First-principles data

formula; symmetry; system; functional; calculated electronic band gap [eV]; observed
zirconium ditelluride (ZrTe2); P-3m1; -; HSEsol; 0.00; -
SiGe; P-6m2; -; HSE06; 0.75; Si0.5Ge0.5 (alloy, amorphous): optical gap = 1.45 eV (film, hydrogenated a-Si,Ge:H, about 50 at.% Ge, glow discharge, Tauc plot)
cubic perovskite lead metastannate; -; -; r²SCAN0; 3.83; PbSnO3 (Fd-3m): band gap = 2.8 eV (powder, UV-vis diffuse reflectance)
VNiSi4; R-3m; on the lattice of TiNiSi4; PBE; 0.00; -
GeSi2N4; Pm; -1.5% uniaxial strain along [010]; PBEsol; 3.73; -
HfSSe; -; two-dimensional (2D) nanosheet, +2.4% biaxial strain in its plane; HSE06@PBE; 1.92; -
GeTi2O6; C222; -; HSE06; 5.36; -
LuAgV4O12; P-1; -; HSE06+D3(BJ)-ATM; 2.68; -
MgF2; P6222; -; PBEsol+D3; 6.45; MgF2 (P42/mnm): band gap = 12.4 eV (reflectance)
CsCl-type cesium fluoride; -; -; GW (G₀W₀@PBE); 8.85; CsF (Fm-3m): band gap = 9.9 eV
Ba2TiZrO6; P4/mmm; +1% uniaxial strain along [100]; PBEsol+U; 2.43; unstrained Ba2TiZrO6 (alloy, Pm-3m): band gap = 3.3 eV (diffuse reflectance)
TiZrS4; P3m1; -; HSE06; 0.99; -